Computed values

Mg2Cd3Se2Te3 (space group I-4m2); HSE06; computed minimum vertical band gap: 1.967 eV
Ag2GeTe3(110) surface (space group Cmc21), 19.8 Å thin film; PBEsol+D3(BJ); computed minimum vertical band gap: 0.331 eV
RbCaCO3F (space group P-6m2), (11-20) surface, 5.1 Å film; HSE06; computed minimum vertical band gap: 5.308 eV
In4AlP4Sb (space group I-4m2); HSE06; computed minimum vertical band gap: 1.040 eV
YbCuBi(10-10) surface (space group P63mc), 4.0 Å thin film; HSE06; computed minimum vertical band gap: 0.771 eV
CsAu2P (space group Cmcm); HSE06; computed minimum vertical band gap: 1.683 eV
KSnBr3(100) surface (space group Cmcm), 8.6 Å thin film; LDA; computed minimum vertical band gap: 2.168 eV
Mg3N2(10-10) surface (space group P63/mmc), 6.0 Å thin film; TASK; computed minimum vertical band gap: 1.466 eV [experiment: bulk Mg3N2 (anti-bixbyite, Ia-3): band gap = 2.8 eV]
Li2BaAs2(100) surface (space group I4/mmm), 9.0 Å thin film; PBEsol; computed minimum vertical band gap: 0.280 eV
14H-PbI2 (space group P3m1), nanosheet, 1-layer-thick film; HSE06; computed minimum vertical band gap: 3.657 eV [experiment: PbI2 (R-3m): band gap = 2.98 eV (film, 1 layer, scanning tunnelling spectroscopy)]
SnGeTe2 (space group Cm); r2SCAN; computed minimum vertical band gap: 0.479 eV
MgCu2Se2, (11-20)-oriented film, about 8 Å thick, orientation given in the ordered crystal's axes, with sulfur in place of the outermost selenium; r2SCAN; computed minimum vertical band gap: 1.317 eV
MgCd3STe3(11-20) surface (space group P3m1), 6.7 Å thin film; PBEsol; computed minimum vertical band gap: 1.977 eV
InGa5Te4S2 (space group Cm); rVV10; computed minimum vertical band gap: 0.538 eV
BaMgAsH(100) surface (space group P4/nmm), 11.0 Å thin film; r2SCAN; computed minimum vertical band gap: 1.758 eV
W3S4Te2 (space group Cm), nanosheet, 2 monolayers; r2SCAN+D3(BJ); computed minimum vertical band gap: 0.628 eV
TaTe4I (space group P-1), nanosheet, 1-layer-thick film; HSE06+D3; computed minimum vertical band gap: 1.067 eV
In4GaAs5 (space group I-4), (100) surface, 9.5 Å film; HISS; computed minimum vertical band gap: 1.502 eV [experiment: In0.8Ga0.2As (alloy, zinc blende, F-43m): band gap = 0.55 eV (film, 77 K, photoluminescence)]
ordered PbS0.8Se0.2(001) surface (space group I4/m), 11.9 Å thin film; HSE06; computed minimum vertical band gap: 2.199 eV
BeCdO2(110) surface (space group I-42d), 8.2 Å thin film; HSE03; computed minimum vertical band gap: 3.026 eV
ZrHgS2(11-20) surface (space group R-3m), 7.2 Å thin film; GW (G₀W₀@r2SCAN); computed minimum vertical band gap: 2.906 eV
NaCuZrTe3(100) surface (space group Pnma), 14.7 Å thin film; HISS; computed minimum vertical band gap: 0.757 eV
Mg2Al2Se5 (space group P-3m1); HSE06+D3; computed minimum vertical band gap: 2.193 eV
LiZnCl3 (space group C2/m), nanosheet, 2 monolayers; rVV10; computed minimum vertical band gap: 4.094 eV